compound, symmetry, case, theory, result, lab value
MnNbP2, P-3m1, -, GGA-PBE, lattice constant a 3.317 Å; lattice constant c 6.064 Å; density 6.029 g/cm³; mean distance to the nearest neighbour 2.396 Å; mean distance from Nb to its 6 nearest neighbours 2.547 Å, -
SnCu, -, "(10-10) slab, about 11 Å thick", GGA-PBEsol, lattice constant a 4.123 Å; lattice constant b 4.968 Å; mean distance to the nearest neighbour 2.560 Å; height between the outermost atoms 9.093 Å, -
W3MoS4Se4, P-6m2, "phosphorus on the selenium site (P_{Se}) (site 1 of 2), 25% P", PBE+D3(BJ), lattice constant a 3.202 Å; lattice constant c 24.52 Å; mean distance from the doped site to its 3 nearest neighbours 2.417 Å; change in volume per atom -1.999 %, -
NaCl-type sodium bromide, -, -, GGA-PBEsol, lattice constant a 5.931 Å, a = 5.962 Å
IrCoAl2, Fm-3m, -, GGA-PBEsol, lattice constant a 5.838 Å; density 10.18 g/cm³; mean distance to the nearest neighbour 2.528 Å; shortest distance between two atoms 2.528 Å, -
In4GaPAs4, R3m, -, GGA-PBEsol, lattice constant a 4.217 Å; lattice constant c 51.70 Å; density 5.377 g/cm³; mean distance to the nearest neighbour 2.548 Å; shortest distance between two atoms 2.362 Å, -
NbSiAs, P4/nmm, "germanium on the silicon site (Ge_{Si}), 1 in 8", GGA-PBEsol, lattice constant a 3.485 Å; lattice constant c 7.886 Å; mean distance from the doped site to its 8 nearest neighbours 2.582 Å; change in volume per atom 0.581 %, -
ordered AlAs0.5Sb0.5, P3m1, "zinc on the aluminum site (Zn_{Al}) (site 1 of 6), 4.17% Zn", r²SCAN, lattice constant a 4.164 Å; lattice constant c 20.78 Å; mean distance from the doped site to its 4 nearest neighbours 2.504 Å; change in volume per atom -0.320 %, -
ZrSnO4, I41/amd, -, GGA-PBE, lattice constant a 6.857 Å; lattice constant c 6.893 Å; density 5.614 g/cm³; mean distance to the nearest neighbour 1.990 Å; shortest distance between two atoms 1.961 Å, -
ordered GaP0.8As0.2, Cm, -, GGA-PBE, lattice constant a 13.03 Å; lattice constant b 3.929 Å; lattice constant c 9.621 Å; density 4.243 g/cm³; mean distance to the nearest neighbour 2.393 Å; β of the conventional cell 119.5 °, -
CsRbIn2Te4, C2, "Se substituting for Te (site 2 of 2), 1 in 16", GGA-PBEsol, lattice constant a 8.923 Å; lattice constant b 12.00 Å; lattice constant c 7.104 Å; mean distance from the doped site to its 2 nearest neighbours 2.622 Å; change in volume per atom -0.759 %, -
ordered ZnSe0.5Te0.5, P3m1, "phosphorus on the selenium site (P_{Se}) (site 2 of 3), 1 in 9", GGA-PBE, lattice constant a 4.181 Å; lattice constant c 20.86 Å; mean distance from the doped site to its 4 nearest neighbours 2.346 Å; change in volume per atom -0.873 %, -
LiMg7, P-6m2, -, GGA-PBEsol, lattice constant a 3.168 Å; lattice constant c 20.30 Å; density 1.666 g/cm³; mean distance to the nearest neighbour 3.113 Å; shortest distance between two atoms 3.038 Å, -
Sb2Se3, -, sheet, GGA-PBEsol, lattice constant a 3.995 Å; height between the outermost atoms 6.851 Å, -
LaCo2B2, I4/mmm, -, GGA-PBEsol, lattice constant a 3.559 Å; lattice constant c 10.11 Å; density 7.218 g/cm³; mean distance to the nearest neighbour 2.183 Å; shortest distance between two atoms 1.972 Å, "a = 3.61, c = 10.2 Å (polycrystal, powder X-ray diffraction)"
NaAgSc2Te4, P4/mmm, "bromine on the tellurium site (Br_{Te}) (next to 2 Ag and 4 Sc), 1 in 16", r²SCAN, lattice constant a 5.993 Å; lattice constant c 5.925 Å; mean distance from the doped site to its 6 nearest neighbours 3.091 Å; change in volume per atom -0.094 %, -